DFT results

BaCaZrSnO₆ in F4̄3m by PET-OMAD-S (machine-learned potential) → cell volume per atom 13.8 A^3/atom
Zr5Mn5Si6 in P31m by PBE → ρ_calc 5.921 g/cm3, average nearest-neighbor distance 2.522 angstrom, unit cell dimension a 7.398 angstrom, unit-cell parameter c 5.320 angstrom, mean first-shell distance at the Zr site 2.989 angstrom
Hf₄Co₇Ge₆ in Im3̄m, at 5 GPa by PET-OMAD-S (machine-learned potential) → cell volume per atom 13.3 A^3/atom
ordered TlGaS₀.₅Se₁.₅ in P3m1, at 0.5 GPa by HSE06 (remark: doubtful: the step to a band edge, which was taken from another method's bands, may not hold here) → calculated energy gap 0.43 eV
CuInW₂O₈ in C2/c, under biaxial strain of -2.4% in the (100) plane by PBEsol → unit cell dimension a 9.789 angstrom, unit-cell parameter b 11.36 angstrom, unit-cell parameter c 4.860 angstrom, ρ_calc 8.291 g/cm3, average nearest-neighbor distance 1.893 angstrom, distance from indium to the closest atom in its first coordination shell 2.113 angstrom [experimental value: CuInW2O8 (C2/c): a = 9.658, b = 11.65, c = 4.986 Å (X-ray diffraction, on the paper's own axes)]
ordered Ga₀.₇₅Al₀.₂₅N in P4̄3m, under biaxial strain of -2% in the (001) plane by r2SCAN+D3(BJ) → cell volume per atom 11.1 A^3/atom
smithsonite (ZnCO₃), under biaxial strain of +1.6% in the (0001) plane by r2SCAN (remark: doubtful: two programs disagree under PBEsol) → reciprocal of the direction-averaged inverse hole effective mass 1.692 m_0
ZnSn₂O₅ in Cmcm by rigid-ion Morse (force field) → cell volume per atom 12.9 A^3/atom